Simulation summary

When the (100) surface of tin monophosphide (SnP) [I4mm] (film 5.7 angstroms in thickness) is calculated with PBEsol, the work function Φ is 4.82 eV.

When MnCuKS₂ [I4̄m2] is calculated with PBEsol, the K0 is 40 GPa.

We ran LDA on the (100) surface of NiPdB [Pmn2₁] (film 4.6 angstroms in thickness) (remark: doubtful: it includes the strain energy of another functional's geometry) and found that its specific surface energy is 2.53 J/m2.

When InSi₂₆C₂₇ [F4̄3m] is calculated with PBEsol (remark: doubtful: the moment doesn't fit the electron count, so bands are partly filled on this k-mesh), the largest atomic spin magnetic moment is 0.061 μB.

When an oxygen-on-phosphorus substitution in B₂PN [P4̄m2] (1 out of 8) is calculated with rSCAN, the net spin magnetic moment per cell is 1 μB and the largest atomic spin magnetic moment is 0.079 μB.

When a neutral silicon self-interstitial in PdIrTi₂Si₄ [Pm] (32 atoms per supercell) is calculated with r²SCAN, the maximum atomic displacement in the host lattice is 1.227 Å.

We ran PBE on a neutral vacant iodine site in ScBaO₂I [Cmcm] (30 atoms per supercell) and found that its calculated largest Eg near the Fermi energy is 2.541 eV and its calculated E_gap (HOMO-LUMO) is 0.000 eV.

When a sheet of alpha-SnO [P4/nmm] (4 layers) is calculated with rev-vdW-DF2, the calculated VBM–CBM gap is 0.50 eV. Experiment gives SnO (P4/nmm) an optical gap of 4.2 eV (nanostructure, 1 layer, electron energy-loss onset).